{"compound": "tetragonal Al2Cu", "space_group": "P4/mmm", "lab value": "Al2Cu (I4/mcm): volume 14.96 Å³/atom (diffraction)", "method": "SevenNet-l3i5 (machine-learned potential)", "volume [Å³/atom]": 16.3}
{"compound": "monoclinic ordered MoS0.5SeTe0.5", "space_group": "Cm", "system": "under 4 GPa", "method": "MACE-MPA-0+D3(BJ) (machine-learned potential)", "volume [Å³/atom]": 19.3}
{"compound": "rhombohedral Li2HfWO6", "space_group": "R3", "system": "uniaxial strain ∥ [0001]: +3.6%", "method": "GGA-PBE", "volume [Å³/atom]": 11.1}
{"compound": "orthorhombic WPtSe4", "space_group": "Pmn2_1", "method": "DFT-LDA", "volume [Å³/atom]": 20.3}
{"compound": "orthorhombic ordered GaP0.5As0.5", "space_group": "Pmn2_1", "system": "+1% equibiaxial strain in (001)", "method": "PET-OMat-S (machine-learned potential)", "volume [Å³/atom]": 22.5}
{"compound": "Rh", "space_group": "Fm-3m", "lab value": "volume 13.75 Å³/atom (diffraction)", "method": "GGA-PBE", "volume [Å³/atom]": 14.0}
{"compound": "cubic perovskite EuTiO3", "lab value": "volume 11.91 Å³/atom (diffraction)", "method": "GGA-PBEsol", "volume [Å³/atom]": 11.7}
{"compound": "rhombohedral ordered Ga0.6Al0.4As0.8Sb0.2", "space_group": "R3m", "method": "SevenNet-l3i5 (machine-learned potential)", "volume [Å³/atom]": 24.8}
{"compound": "monoclinic TaNb2VC2", "space_group": "Cm", "method": "r2SCAN meta-GGA", "volume [Å³/atom]": 13.3}
{"compound": "monoclinic GeSiN2O", "space_group": "P2_1", "system": "+2.25% equibiaxial strain in (100)", "method": "PET-OMat-S (machine-learned potential)", "volume [Å³/atom]": 13.6}
{"compound": "tetragonal SiTi", "space_group": "I-4m2", "method": "GGA-PBE", "volume [Å³/atom]": 16.0}
{"compound": "Ag2V3S6Te", "space_group": "P-62m", "system": "-1.2% uniaxial strain along [1-100]", "lab value": "unstrained Ag2V3S6Te (P-62m): volume 17.74 Å³/atom (293 K, diffraction)", "method": "GGA-PBEsol", "volume [Å³/atom]": 16.8}
{"compound": "monoclinic Ti2PdRuSi4", "space_group": "Pm", "system": "under 3 GPa", "method": "r2SCAN meta-GGA", "volume [Å³/atom]": 14.1}
{"compound": "orthorhombic ordered Sn0.5Ge0.5", "space_group": "Imm2", "system": "-0.5% equibiaxial strain in (001)", "method": "GFN1-xTB (tight binding)", "volume [Å³/atom]": 28.1}
{"compound": "trigonal NiZnInSb", "space_group": "P3m1", "method": "GGA-PBE", "volume [Å³/atom]": 19.8}
{"compound": "Pb3Si5", "space_group": "Pmm2", "system": "-1% biaxial strain in the (001) plane", "method": "GGA-PBEsol", "volume [Å³/atom]": 26.3}
{"compound": "rhombohedral ordered Ta1.5Nb1.5Ge", "space_group": "R32", "method": "GGA-PBE", "volume [Å³/atom]": 17.4}
{"compound": "rhombohedral Ca2NCl", "space_group": "R-3m", "method": "GGA-PBEsol", "volume [Å³/atom]": 18.5}
{"compound": "trigonal ScGa3O6", "space_group": "P-3m1", "method": "MACE-MPA-0 (machine-learned potential)", "volume [Å³/atom]": 11.0}
{"compound": "PtPd3Ge4", "space_group": "Pm", "method": "PET-OMat-S (machine-learned potential)", "volume [Å³/atom]": 16.7}
{"compound": "monoclinic Ga2AlN3", "space_group": "Cc", "system": "-1% equibiaxial strain in (001)", "method": "PET-MAD-S 1.6 (machine-learned potential)", "volume [Å³/atom]": 10.9}
{"compound": "trigonal ZnS", "space_group": "P3m1", "lab value": "ZnS (8-layer polytype, P63mc): volume 19.71 Å³/atom (diffraction)", "method": "PET-OMat-S (machine-learned potential)", "volume [Å³/atom]": 20.2}
{"compound": "Eu4Cu3In8Ga8", "space_group": "P4/mmm", "method": "PBE+U", "volume [Å³/atom]": 22.6}
{"compound": "rock-salt CrN", "space_group": "Fm-3m", "lab value": "volume 8.92 Å³/atom (diffraction)", "method": "GGA-PBE", "remark": "not the ground state", "volume [Å³/atom]": 8.9}
{"compound": "orthorhombic Ga5SbAs6", "space_group": "Pmm2", "method": "GGA-PBEsol", "volume [Å³/atom]": 24.3}
{"compound": "orthorhombic BiAlO3", "space_group": "Pmm2", "method": "GGA-PBE", "volume [Å³/atom]": 12.9}
{"compound": "trigonal ordered Ge0.875Si0.125", "space_group": "P3m1", "system": "+2% equibiaxial strain in (0001)", "method": "PET-MAD-S 1.6 (machine-learned potential)", "volume [Å³/atom]": 23.3}
{"compound": "full-Heusler TaFe2Al", "space_group": "Fm-3m", "method": "GGA-PBE", "volume [Å³/atom]": 13.0}
{"compound": "trigonal AlYO3", "space_group": "P3m1", "lab value": "AlYO3 (P63/mmc): volume 12.34 Å³/atom (diffraction)", "method": "GGA-PBE", "volume [Å³/atom]": 12.6}
{"compound": "wurtzite AlN", "space_group": "P63mc", "system": "-2% biaxial strain in the (0001) plane", "lab value": "unstrained AlN (P63mc): volume 10.43 Å³/atom (diffraction)", "method": "MEAM (force field)", "volume [Å³/atom]": 10.2}
{"compound": "tetragonal Ni2TlSe2", "space_group": "I4/mmm", "lab value": "volume 20.04 Å³/atom (diffraction)", "method": "WC", "volume [Å³/atom]": 19.1}
{"compound": "monoclinic PdNi7Ge7Si", "space_group": "Pm", "system": "-1.6% equibiaxial strain in (001)", "method": "SevenNet-l3i5 (machine-learned potential)", "volume [Å³/atom]": 13.7}